| Compound | Space group | System | Functional | Remark | Result | expt. |
|---|---|---|---|---|---|---|
| N5Sc4Y | R-3m | - | GGA-PBE | doubtful: it includes the strain energy of another functional's geometry | energy of formation -1.86 eV per atom | - |
| NbSe4W | - | two-dimensional (2D) nanosheet | r2SCAN+rVV10 | - | work function 5.53 eV | - |
| Janus SSeSn | - | (0001) in-plane biaxial strain of -2.4% | HSE06@PBE | - | calculated band gap 1.28 eV | SSeSn (alloy, P-3m1): band gap = 1.59 eV (nanostructure, diffuse reflectance) |
| AuPdSn2 | P-3m1 | - | GGA-PBEsol | - | density of states within about 0.2 eV of the Fermi level 0.354 states/eV per atom; mean Fermi velocity 9.389 10⁵ m/s | - |
| MoNb | Pm-3m | - | LAK | - | density of states within about 0.2 eV of the Fermi level 0.625 states/eV per atom; mean Fermi velocity 7.714 10⁵ m/s; energy relative to the Cmm2 structure -63.83 meV/atom | - |
| Se | P3_121 | +0.5% [0001] uniaxial strain | PBE+D3(BJ) | - | mean electron mass 0.09 electron masses | - |
| KNiO4P | Pna2_1 | - | PBE+U | - | volume 14.6 Å³ per atom | volume = 14.12 Å³/atom (diffraction) |
| O2Si | Cc | - | PBE+D3 | doubtful | hole mass (harmonic mean over directions) 2.977 m_e | - |
| CeIr5 | P6/mmm | pressure: 20 GPa | MACE-MPA-0 (machine-learned potential) | - | volume 16.6 Å³ per atom | CeIr5 (P6/mmm) at ambient pressure: volume = 17.43 Å³/atom (diffraction) |
| Mg2O3Zn | P-3m1 | [0001] axis strained by +2%, remaining dimensions unchanged | rigid-ion Morse (force field) | - | energy relative to the unstrained cell 3.700 meV/atom; uniaxial stress, positive in tension 6.276 GPa | - |
| ZrSn2S3Se3 | P3m1 | - | rev-vdW-DF2 | - | hole mass (harmonic mean over directions) 0.609 m_e | - |
| O9TeW2 | Cmmm | pressure: 10 GPa | GGA-PBE | doubtful | hole mass (harmonic mean over directions) 1.647 m_e | - |
| Mn2Te3 | R-3c | (0001) in-plane biaxial strain of -1.6% | WC | - | net moment 0.00 μB per atom | - |
| β-Sn3N4 | P63/m | - | GGA-PBEsol | - | shear modulus (Hill average) 31.36 GPa; Young's modulus (Hill average) 86.23 GPa; energy relative to the P31c structure -3.47 meV/atom; Poisson's ratio (Hill average) 0.375; Vickers hardness (empirical estimate) 4.735 GPa; longitudinal speed of sound in a polycrystal 5.156 km/s | Sn3N4 (Fd-3m): Vickers hardness = 11 GPa (load 1 N); Sn3N4 (γ, spinel, Fd-3m): shear modulus = 64 GPa (nanoindentation) |
| AgAu3Be3Mn | R3 | - | GGA-PBEsol | - | density 12.06 g/cm³; mean distance to the nearest neighbour 2.444 Å; lattice constant a 6.978 Å; lattice constant c 7.651 Å; mean distance from the Ag site to its 10 nearest neighbours 2.662 Å | - |
| HfReS2Se2 | P-6m2 | (0001) in-plane biaxial strain of -2.4% | PBE+D3(BJ) | - | volume 19.7 Å³ per atom | - |
| TaMoS4 | Cm | -1.5% biaxial strain in the (100) plane | DFT-LDA | - | volume 16.7 Å³ per atom | - |
| ordered Sr0.5Ca0.5GaHF4 | I4/mmm | +2% biaxial strain in (100), no Poisson relaxation | GGA-PBEsol | - | hole mass (harmonic mean over directions) 7.672 m_e; mean in-plane stress, positive in tension 3.326 GPa | - |
| BiPF10 | P-1 | - | PBE+D3(BJ) | - | longest distance from Bi to its first shell of neighbours 2.227 Å | - |
| Cu2MoTi | P4mm | - | EAM (force field) | doubtful: it relaxed to a cell whose proportions differ from the given one's by over 8% | elastic constant C44 80.80 GPa; Poisson's ratio (Hill average) 0.304; longitudinal speed of sound in a polycrystal 5.134 km/s; transverse speed of sound in a polycrystal 2.725 km/s; elastic Debye temperature 370.8 K | - |
| C2SiTa | P6_3mc | - | SevenNet-0 (machine-learned potential) | - | volume 12.2 Å³ per atom | - |
| Al2GaP3 | P3m1 | - | PET-MAD-S 1.6 (machine-learned potential) | - | elastic constant C44 42.11 GPa; Poisson's ratio (Hill average) 0.250; Vickers hardness (empirical estimate) 7.230 GPa; longitudinal speed of sound in a polycrystal 6.996 km/s; transverse speed of sound in a polycrystal 4.039 km/s; elastic Debye temperature 488.4 K | - |
| cubic Br3CaCs | - | - | LAK | - | volume 37.1 Å³ per atom | - |
| KLaNbO6Ti | F-43m | -0.8% [111] uniaxial strain | GGA-PBE | - | density of states within about 0.2 eV of the Fermi level 0.196 states/eV per atom | - |
| C5Si3Ti2 | R3m | - | r²SCAN | - | lattice constant a 3.170 Å; lattice constant c 39.39 Å; density 3.489 g/cm³; mean distance to the nearest neighbour 1.924 Å; shortest distance from C to its first shell of neighbours 1.861 Å; longest distance from C to its first shell of neighbours 2.092 Å | - |
| ordered InAs0.2Sb0.8 | P4/mmm | - | LAK | doubtful: it includes the strain energy of another functional's geometry | energy of formation 0.28 eV per atom | - |
| Sn3V2O8 | - | sheet, +3.6% biaxial strain in its plane | GGA-PBE | - | mean distance to the nearest neighbour 1.822 Å; height between the outermost atoms 4.876 Å; shortest distance from O to its first shell of neighbours 1.713 Å; longest distance from O to its first shell of neighbours 1.774 Å | - |
| ordered MoSe1.25Te0.75 | Pm | - | PBE+D3(BJ) | - | energy of formation -0.51 eV per atom | - |
| Ti2N2O | Cc | -1.2% biaxial strain in the (001) plane | GGA-PBE | - | volume 10.5 Å³ per atom | - |
| ordered Mo0.5W0.5O3 | Amm2 | - | PET-OMat-S (machine-learned potential) | - | volume 14.4 Å³ per atom | - |
| As2Cr2H2O10Pb | C2/m | - | PET-OMat-S (machine-learned potential) | without LO-TO splitting | top optical phonon 3429 cm⁻¹ | - |
| AlC2Ni6Zn | P4/mmm | - | revTPSS | - | density of states within about 0.2 eV of the Fermi level 0.523 states/eV per atom | - |